Compound; Space group; Case; Functional; Cell volume per atom [Å³/atom]; experiment
Ir2Ti; Fd-3m; -; HSE06; 15.5; -
CoLaO3; Imma; -; MACE-MPA-0 (machine-learned potential); 12.0; CoLaO3 (Pm-3m): volume = 11.15 Å³/atom (diffraction)
CaLaCo4Ge4; P4/mmm; -; HSE03; 16.4; -
InSc3Se3S3; R3; -; PBEsol; 22.4; -
Al2InC; P63/mmc; at 6 GPa; r2SCAN; 14.0; -
Al6Zn6ScY2; Fmmm; -; PBEsol; 17.5; -
CoPdAu2In; P3m1; -1% uniaxial strain along [0001]; PET-OMat-S (machine-learned potential); 18.6; -
Hf5ZrSe3; R3; -; PBEsol; 20.5; -
Cu4AgPt2Ru; R-3m; +0.5% (11-20) biaxial strain; PET-OMat-S (machine-learned potential); 13.8; -
Li2BeSi; F-43m; -; r2SCAN; 11.7; -
WCoF6; R-3; -; r2SCAN; 13.2; -
Al2GaIn3As6; Cm; +1.2% (001) biaxial strain; SevenNet-l3i5 (machine-learned potential); 26.9; -
In2Cu2AgNi3; R3m; -; MACE-MPA-0 (machine-learned potential); 14.4; -
NaLiRaSnSe4; I-4; -1.6% biaxial strain in the (001) plane; HSE06; 29.0; -
V3TaTi2C4; P-3m1; -; HSE06; 11.5; -
Ni3Co4Al; P4/mmm; -; MS0; 11.0; -